Simulation summary

With DFT-PBEsol, we obtain for ZrTi3O8 (C222) (-1.2% biaxial strain in the (100) plane) an E(ε) − E(0) of 2.399 meV/atom and an average in-plane stress (tensile positive) of -2.455 GPa.
Calculations on Li4Ga4SSe7 (P3m1) with r2SCAN+D4 (remark: doubtful: it includes the strain energy of another functional's geometry) yield a ΔE_f of -0.72 eV atom⁻¹.
With rev-vdW-DF2, we obtain for hexagonal FeTe2 (No. 194) a volume of 23.6 A^3/atom. As measured, FeTe2 (Pnnm) has a volume of 21.44 Å³/atom (diffraction).
Calculations on tetragonal HfWO5 (No. 107) (under 6 GPa pressure) with MACE-MPA-0 (machine-learned potential) yield a volume of 18.9 A^3/atom.
Calculations on RbLiSO (P3m1) with DFT-HSE06 yield a theoretical band gap of 2.05 eV.
With HSEsol, we obtain for an atomically thin sheet of ZrS2 a theoretical band gap of 1.96 eV.
With HSEsol, we obtain for orthorhombic SrPbTi2O6 (No. 25) a theoretical band gap of 3.72 eV. Experiment gives Pb0.5Sr0.5TiO3 (alloy) an optical gap of 3.55 eV (film).
With DFT-PBE, we obtain for tetragonal Sr2TiIrS6 (No. 87) a N(E) within ~0.2 eV of E_F of 0.436 states/eV per atom.
Calculations on MnZnS2 (Cm) (-0.5% biaxial strain in the (001) plane) with DFT-PBE yield a maximum first-shell bond length around manganese of 2.410 Å and a strain along the (001) plane normal of 0.376 %.
With DFT (LDA), we obtain for monoclinic Ru2CoPdSi8 (No. 10) a N(E) within ~0.4 eV of E_F of 0.404 states/eV per atom.
With DFT (LDA), we obtain for L12 Ni3Fe (Pm-3m) (remark: doubtful) a N(E) within ~0.2 eV of E_F of 0.826 states/eV per atom.
Calculations on CaPbHfTiO6 (Pm) (at 12 GPa) with DFT-r2SCAN (remark: doubtful: the cells may differ in a second way, such as a distortion that only some of them made, so their differences needn't come from the stated change) yield a volume of 12.1 A^3/atom.
With DFT-PBEsol, we obtain for cubic K2NaAlF6 (No. 225) ((110) biaxial strain, ε_∥ = +3%, ε_⊥ = 0) a mean NN distance of 2.088 Å, a shortest K–neighbor distance in the first coordination shell of 2.880 Å and a maximum first-shell bond length around potassium of 2.973 Å.
With MACE-MPA-0 (machine-learned potential), we obtain for Hf2ZrNbO8 (P-4m2) a ΔE_f of -3.34 eV atom⁻¹.
With SevenNet-0 (machine-learned potential), we obtain for trigonal Ag3FBr2 (No. 164) a G_Hill of 5.87 GPa, an E_VRH of 16.90 GPa, a C11 of 59.98 GPa, a C12 of 47.90 GPa, a C13 of 43.36 GPa and a C33 of 47.54 GPa.
Calculations on zinc-blende SiGe (F-43m) with PBE+SOC yield a theoretical band gap of 0.56 eV. Measurements on Si0.5Ge0.5 (alloy, amorphous) find an optical gap of 1.43 eV (film, hydrogenated a-Si,Ge:H, about 50 at.% Ge, magnetron sputtered, Tauc plot).
Calculations on westerveldite (FeAs) (under biaxial strain of -0.8% in the (001) plane) with DFT-PBEsol (remark: doubtful) yield a N(E) within ~0.2 eV of E_F of 0.328 states/eV per atom.
Calculations on orthorhombic NbNiSi2 (No. 25) with SCAN (remark: doubtful: it includes the strain energy of another functional's geometry) yield a ΔE_f of -0.33 eV atom⁻¹.
With PW91, we obtain for tetragonal KNaNiF4 (No. 107) (uniaxial [110] strain of -2%) a largest atomic spin magnetic moment of 1.688 Bohr magnetons.
Calculations on rhombohedral ordered Cs0.5Rb0.5F (No. 166) with r2SCAN+D3(BJ) yield a volume of 24.4 A^3/atom.
With DFT-PBE, we obtain for tetragonal ordered Hf0.25Zr0.75O2 (No. 115) (uniaxial [110] strain of +0.8%) a theoretical band gap of 4.06 eV.
Calculations on CdSnO3 (C2/m) with DFT-PBE yield a volume of 14.1 A^3/atom.
Calculations on rhombohedral Cs2LiInCl6 (No. 166) with DFT-PBEsol yield a volume of 27.4 A^3/atom. Experiment gives it a volume of 28.02 Å³/atom (diffraction).
With rSCAN, we obtain for cubic ordered Mg0.5Cd0.5Ti2O4 (No. 216) a magnetization M of 0.28 μB per atom.
Calculations on tetragonal ordered Ga0.6Al0.4N (No. 119) (uniaxial [001] strain of +1.5%) with DFT-PBE yield an average transverse strain of -0.502 %.
Calculations on rhombohedral ordered Sn0.5Ge0.5 (No. 166) with RPBE (remark: doubtful: it includes the strain energy of another functional's geometry) yield a ΔE_f of 0.10 eV atom⁻¹.
With PET-OMat-S (machine-learned potential), we obtain for rhombohedral InGaNSb (No. 160) a G_Hill of 21.12 GPa, an E_VRH of 56.68 GPa, a C11 of 89.08 GPa, a C12 of 49.56 GPa, a C13 of 37.45 GPa and a C33 of 110.5 GPa.
Calculations on Cd2SeTe (R3m) with PET-OMat-S (machine-learned potential) yield a volume of 33.1 A^3/atom.
Calculations on rhombohedral Ti3HfCN3 (No. 160) (under biaxial strain of +3% in the (0001) plane) with DFT-r2SCAN yield a N(E) within ~0.2 eV of E_F of 0.367 states/eV per atom, an E(ε) − E(0) of 29.63 meV/atom and an average in-plane stress (tensile positive) of 14.90 GPa.
Calculations on tetragonal LuSiGeNbO8 (No. 119) with SevenNet-l3i5 (machine-learned potential) yield a C44 of 81.17 GPa, a Poisson's ratio from the Hill-averaged bulk and shear moduli of 0.316, a longitudinal wave velocity of the polycrystalline aggregate of 7.321 km/s, a transverse elastic wave velocity in the polycrystal of 3.796 km/s and a θ_D from elastic constants of 559.5 K.
Calculations on orthorhombic ordered W0.5Mo0.5Si2 (No. 67) (under biaxial strain of +2% in the (010) plane) with CHGNet 0.3.0 (machine-learned potential) yield a volume of 13.9 A^3/atom.
Calculations on tetragonal AlNbO4 (No. 115) with DFT-PBEsol yield a ΔE_f of -2.77 eV atom⁻¹.